First-principles data

| crystal | symmetry | method | result | experiment |
|---|---|---|---|---|
| NiV3O8 | C2 | r2SCAN+U | bulk modulus 2 GPa | - |
| HfIr2Rh | P4/mmm, #123 | DFT (r2SCAN) | interband ε2 (0.5 eV) 37; interband ε2 (0.75 eV) 33; interband ε2 (1 eV) 43; interband ε2 (1.25 eV) 40; interband ε2 (1.5 eV) 27; interband ε2 (2 eV) 20 | - |
| C12H13NO5 | P-1 | r2SCAN+rVV10 | electrons per atom (filled shells, N 2p) 3.5; band centre from the valence band top (filled shells, N 2p) -7.01 eV | - |
| C6H6CoN8O4 | C2/c, #15 | r2SCAN+rVV10 | volume 9.6 Å³/atom | volume = 10.05 Å³/atom (293 K, diffraction) |